## Hf3TiN4 in R-3m, (10-10) plane strained biaxially by +2.4%
PBE results
cell volume per atom: 12 Å³/atom

## Ba2TiNbO6 in P4/mmm, at 10 GPa
AM05 results
cell volume per atom: 13 Å³/atom

## brannerite-type zinc metavanadate, external pressure of 8 GPa
PBEsol results
cell volume per atom: 10 Å³/atom
observed: ZnV2O6 (C2) at ambient pressure: volume = 11.07 Å³/atom (diffraction)

## TiVCSn in Pmm2, external pressure of 10 GPa
MACE-MPA-0 (machine-learned potential) results
cell volume per atom: 16 Å³/atom

## ZnSiS3 in Cc
PBEsol results
cell volume per atom: 20 Å³/atom

## Cd3ZnS4 in Pm, (001) plane strained biaxially by +0.5%
PET-MAD-S 1.6 (machine-learned potential) results
cell volume per atom: 24 Å³/atom

## BeZn2 in Amm2
PET-MAD-S 1.6 (machine-learned potential) results
cell volume per atom: 12 Å³/atom

## B4Ge in R-3m
LAK results
cell volume per atom: 10 Å³/atom

## BeZn3Te4 in R3m
r²SCAN results
cell volume per atom: 27 Å³/atom

## palladium(II) selenide (PdSe) in P4_2/m
r²SCAN results
cell volume per atom: 20 Å³/atom
observed: PdSe (P42/mbc): volume = 19.50 Å³/atom (153 K, diffraction)

## CaPbTi2O6 in I4mm
MACE-MPA-0 (machine-learned potential) results
cell volume per atom: 14 Å³/atom

## β-tin Ge in I41/amd
GFN1-xTB (tight binding) results
cell volume per atom: 19 Å³/atom
observed: Ge (Fd-3m): volume = 22.63 Å³/atom (diffraction)

## LaYTa2O8 in C2
SevenNet-l3i5 (machine-learned potential) results
cell volume per atom: 13 Å³/atom

## Zr3TiN4 in Pmmm, (010) plane strained biaxially by +1.6%
PBE results
cell volume per atom: 12 Å³/atom

## TlBiTeSe in C2/m
AM05 results
cell volume per atom: 32 Å³/atom

## Cu3Au-type NbIr3
PBE results
cell volume per atom: 15 Å³/atom
observed: volume = 14.72 Å³/atom (diffraction)

## In2O3 in Fdd2
PBE results
remark: doubtful
cell volume per atom: 13 Å³/atom
observed: In2O3 (R-3c): volume = 12.61 Å³/atom (diffraction)

## MgSiNSb in P3m1, [0001] axis strained uniaxially by -2%
PBEsol results
cell volume per atom: 19 Å³/atom

## trigonal tellurium in P3_121, (0001) plane strained biaxially by +0.5%
PBEsol results
cell volume per atom: 32 Å³/atom
observed: unstrained Te (P3121): volume = 34.00 Å³/atom (diffraction)

## SnSTe in P6_3mc
PBE+D3(BJ) results
cell volume per atom: 26 Å³/atom

## Nb4TaVC2N4 in Cm, [100] axis strained uniaxially by +2%
r²SCAN results
cell volume per atom: 11 Å³/atom

## TiTa in Cmmm
MACE-MPA-0 (machine-learned potential) results
cell volume per atom: 18 Å³/atom

## ScZn3B in Pm-3m
SCAN results
cell volume per atom: 14 Å³/atom

## HfZr3O8 in Pmmm, external pressure of 9 GPa
PET-MAD-S 1.6 (machine-learned potential) results
cell volume per atom: 11 Å³/atom

## TiMo in Pm-3m
SevenNet-l3i5 (machine-learned potential) results
cell volume per atom: 16 Å³/atom

## TaNbRe2 in C2/m
r²SCAN results
cell volume per atom: 16 Å³/atom

## In5GaN6 in P31m
r²SCAN results
cell volume per atom: 15 Å³/atom

## Hg3Zn3SeTe5 in P3m1
Stillinger-Weber (force field) results
cell volume per atom: 30 Å³/atom

## GeHfO4 in P6_3mc
PBEsol results
cell volume per atom: 25 Å³/atom
observed: GeHfO4 (I41/a): volume = 10.34 Å³/atom (diffraction)

## ZrSnHf2Si4O16 in Immm, (001) plane strained biaxially by -3.6%
PBE results
cell volume per atom: 10 Å³/atom

## ScAlO3 in C2/m, -2% uniaxial strain along [010]
MACE-MPA-0 (machine-learned potential) results
cell volume per atom: 10 Å³/atom
observed: unstrained ScAlO3 (Pnma): volume = 9.30 Å³/atom (293 K, diffraction)

## ScInAl2N4 in I-4, +2% biaxial strain in the (001) plane
PBE results
cell volume per atom: 13 Å³/atom